formula & symmetry & case & measured & method & result \\
\hline
PtCrRb$_4$F$_{12}$ & R-3m & on the lattice of K4CrPtF12 & - & HSE06 & computed band gap 0.00 eV \\
CdPbGeS$_4$ & I-4 & - & - & PBEsol & volume 27.2 Å³ per atom \\
InBi$_2$N$_3$ & P-3m1 & - & - & PBEsol & energy of formation 0.55 eV per atom \\
W$_4$S$_7$Se & Pm & -1% uniaxial strain along [010] & - & PBE0@PBE & computed band gap 1.99 eV \\
t-Te & - & - & volume = 33.94 Å³/atom (diffraction) & PBEsol & volume 32.0 Å³ per atom \\
Al$_3$Mo & I4/mmm & - & Al3Mo (phase not stated): band gap = 0 eV (metallic, no gap) & LDA & computed band gap 0.00 eV \\
Sc2Ge2Te5 & P-3m1 & - & - & PBE & hole mass (harmonic mean over directions) 0.678 m_e \\
NiCdCl$_4$ & C2/m & - & - & LDA+U & largest spin moment on one atom 1.677 μB \\
PbSe$_2$O$_5$ & P2$_1$/c & -0.5% uniaxial strain along [010] & - & r2SCAN+rVV10 & computed smallest direct gap 3.649 eV \\
Pb2PdO3 & Immm & - & - & MACE-MPA-0 (machine-learned potential) & lowest optical phonon at the zone centre (negative if imaginary) -123.9 cm⁻¹ \\
SnSSe & Cm & +2% uniaxial strain along [010], other dimensions held & - & HSE06@PBE & computed smallest direct gap 1.398 eV \\
Al$_4$Se$_3$S & P3m1 & - & - & LDA & computed smallest direct gap 2.059 eV \\